Within r2SCAN, from the Fermi surface, MgRhP (P6̄2m, no. 189) is found to have a mean plasma frequency of 4.30 eV.
NaHf₃S₆ (P3̄m1, no. 164) was studied in r2SCAN+rVV10, from the Fermi surface, where its mean plasma frequency equals 2.64 eV.
Sb3Te2 (R-3m) was studied in r2SCAN, from the Fermi surface, where its mean plasma frequency equals 4.61 eV.
Ba₂Si₃ (Cmcm, no. 63) was studied in r2SCAN, from the Fermi surface, where its mean plasma frequency equals 2.99 eV.
Mo₃S₃Br (R3̄, no. 148) was studied in r2SCAN, from the Fermi surface, where its mean plasma frequency equals 1.53 eV.
Zr2Au (I4/mmm) was studied in r2SCAN, from the Fermi surface, where its mean plasma frequency equals 3.66 eV.
Within r2SCAN, from the Fermi surface, HfFeGe (P6̄2m, no. 189) is found to have a mean plasma frequency of 2.28 eV.
Sc2S (P4/nmm) was studied in r2SCAN, from the Fermi surface, where its mean plasma frequency equals 2.85 eV.
Nb2Ru3Zn (Cmmm) was studied in r2SCAN, from the Fermi surface, where its mean plasma frequency equals 3.16 eV.
Within r2SCAN, from the Fermi surface, Zr₂PS (R3m, no. 160) is found to have a mean plasma frequency of 4.23 eV.
Within r2SCAN, from the Fermi surface, In₂SbTe (P4/mmm, no. 123) is found to have a mean plasma frequency of 5.92 eV.
Within r2SCAN, from the Fermi surface, Sr₂AuIn₃ (Cm, no. 8) is found to have a mean plasma frequency of 3.41 eV.
Within r2SCAN, from the Fermi surface, HfGe (Pnma) is found to have a mean plasma frequency of 2.56 eV.
Li2Cu3Ge (R-3m) was studied in r2SCAN, from the Fermi surface, where its mean plasma frequency equals 6.07 eV.
ZnTi₄N₃ (P6₃/mmc, no. 194) was studied in r2SCAN, from the Fermi surface, where its mean plasma frequency equals 3.15 eV.
ZrN (P63/mmc) was studied in r2SCAN, from the Fermi surface, where its mean plasma frequency equals 2.33 eV. As measured, ZrN (Fm-3m) has a plasma energy of 7.35 eV (film, 295 K, Drude-Lorentz fit to published optical spectra).
Within r2SCAN, from the Fermi surface, L10 MnGa is found to have a mean plasma frequency of 3.67 eV.
Within r2SCAN, from the Fermi surface, Mo₂GaC MAX phase is found to have a mean plasma frequency of 5.26 eV.
thiospinel CuRh₂S₄ was studied in r2SCAN, from the Fermi surface, where its mean plasma frequency equals 1.88 eV.
Within r2SCAN, from the Fermi surface, Sc₅NbRu₆ (Immm, no. 71) is found to have a mean plasma frequency of 5.76 eV.
Within r2SCAN+rVV10, from the Fermi surface, CsRh₂As₂ (I4/mmm, no. 139) is found to have a mean plasma frequency of 3.33 eV.
Within r2SCAN, from the Fermi surface, Pd₄Ag₃ (Immm, no. 71) is found to have a mean plasma frequency of 5.42 eV.
Within r2SCAN, from the Fermi surface, Ni2B (I4/mcm) is found to have a mean plasma frequency of 5.08 eV.
Ca₄YSe₅ (I4/mmm, no. 139) was studied in r2SCAN, from the Fermi surface, where its mean plasma frequency equals 2.55 eV.